First-principles data

* CoPt2Ni4 [R3m]: SevenNet-l3i5 (machine-learned potential) B_0 224 GPa
* Sc2MoGa5 [I4mm], (100) surface, 9.2 Å film: PBEsol+DMFT maximum long-time d-shell magnetic moment in the paramagnetic phase 0.367 Bohr magnetons, largest instantaneous d-electron local moment 1.836 Bohr magnetons, m*/m_band 1.095
* Zr3S2Te4 [#156], Se_S center (site 1 of 2), x_Se = 12.5%: r2SCAN+D3(BJ) a-axis lattice constant 3.879 Å, lattice parameter c 19.52 Å, ⟨d⟩ from the doped site to its 3 NNs 2.688 Å, volumetric strain based on volume per atom 0.518 %
* CrCo(001) slab [#51], 17.2 Å thick film: GGA-PBEsol DOS within ~0.2 eV of E_F 1.124 states/eV per atom
* MoPt2-type WPt2, Cd_W center, 1-in-9 replacement: r2SCAN+SOC DOS within ~0.4 eV of E_F 0.525 states/eV per atom
* ordered Ba0.75Sr0.25Si2 [#164]: WC (remark: doubtful: it includes the strain energy of another functional's geometry) E_f -0.43 eV per atom
* Pd6InSb [P-6m2], Pb substituting for In, 1 in 6: GGA-PBEsol DOS within ~0.4 eV of E_F 0.464 states/eV per atom
* potarite (PdHg) [P4/mmm], Au substituting for Pd, 25% Au: r²SCAN ⟨d⟩ from the doped site to its 12 NNs 2.952 Å, volumetric strain based on volume per atom 2.757 %
* AuCoO2 [#166]: GW (G0W0 from r2SCAN) calculated maximum bandgap in the neighbourhood of the Fermi energy 1.084 eV, calculated gap between the highest occupied and lowest unoccupied levels 1.084 eV
* Al5As3Sb2 [Cm], Te substituting for Sb, 1 in 6: HSE calculated maximum bandgap in the neighbourhood of the Fermi energy 1.433 eV, calculated gap between the highest occupied and lowest unoccupied levels 0.000 eV
* Hf3S5Se [#8]: rev-vdW-DF2 mean atomic volume 22.5 Å³ per atom
* barite (barium sulfate): r²SCAN a-axis lattice constant 8.905 Å, unit-cell edge length b 5.453 Å, lattice parameter c 7.177 Å; vs measured: a = 8.884, b = 5.458, c = 7.153 Å (diffraction, on the paper's own axes)
* AuCu3-type YbSn3(111) slab, 8.0 Å thick film: SevenNet-l3i5 (machine-learned potential) E_surf 0.36 J m-2
* AuSn2Sb [#166], neutral Sb_Au center, 28-atom supercell, referenced to the pure elements: PET-OMat-S (machine-learned potential) ΔE_f 0.64 eV
* Ti2Ta2Zn(001) slab [#69], 11.0 Å thick film: r²SCAN mean nearest-neighbour (NN) spacing 2.752 Å, vertical distance between the film's topmost and bottommost nuclei 8.418 Å, smallest interatomic separation 2.747 Å
* PtPd8As2(110) slab [#12], 7.7 Å thick film: LDA work function φ 4.86 eV
* Nb2VPd9 [#123]: GGA-PBEsol DOS within ~0.4 eV of E_F 0.948 states/eV per atom, spin polarization ratio near the Fermi energy 48.00 %, highest spin magnetic moment among all atomic sites 2.125 Bohr magnetons
* La2YCu3O6 [#12]: SevenNet-0 (machine-learned potential) mean atomic volume 17.4 Å³ per atom
* CrRu3 [#59]: r²SCAN E_f 0.09 eV per atom
* LiRuF6 [P312], neutral F vacancy, 24-atom cell: HSE (remark: doubtful) calculated maximum bandgap in the neighbourhood of the Fermi energy 1.588 eV
* chalcopyrite zinc germanium phosphide [#122], Mg_Zn center, 1-in-8 replacement: r²SCAN substitution energy E_sub -0.26 eV
* Ca4BiAsO [#63]: DD-r2SCANH calculated electronic band gap 1.89 eV
* WMo2VS8 [P-6m2], neutral S vacancy (site 4 of 4), 36-atom cell: HISS cell spin magnetic moment 1 Bohr magnetons, highest spin magnetic moment among all atomic sites 0.277 Bohr magnetons
* V2MoTe6 [#12], freestanding sheet, thickness of 2 layers: HSEsol (remark: doubtful) DOS within ~0.2 eV of E_F 0.202 states/eV per atom
* molybdenum dichloride dioxide [#9], freestanding sheet, thickness of 2 layers: HISS calculated electronic band gap 3.67 eV
* Mg3Y2Au4(10-10) slab [#164], 4.1 Å thick film: GGA-PBEsol work function φ 3.13 eV
* MgCrGaS4 [#74], neutral V_Mg center, 28-site supercell: LDA cell spin magnetic moment 10 Bohr magnetons, highest spin magnetic moment among all atomic sites 2.995 Bohr magnetons
* TlCdAsBr6(11-20) slab [#149], 3.5 Å thick film: HISS+SOC (remark: doubtful: it includes the strain energy of another functional's geometry) E_surf 0.10 J m-2
* MoAl [P4/nmm], (100) surface, 8.0 Å film: SOGGA calculated electronic band gap 0.00 eV
* Sr2ZrAlO6 [#225], Hf_Zr center, 1-in-4 replacement: HSE substitution energy E_sub -0.20 eV
* Ba2CaAg2S4(010) slab [#12], 8.1 Å thick film: r²SCAN ionization energy 4.05 eV
* BaSrMg2Bi4 [#107], As_Bi center (site 2 of 3), 1-in-20 replacement: PET-OMat-S (machine-learned potential) substitution energy E_sub -0.61 eV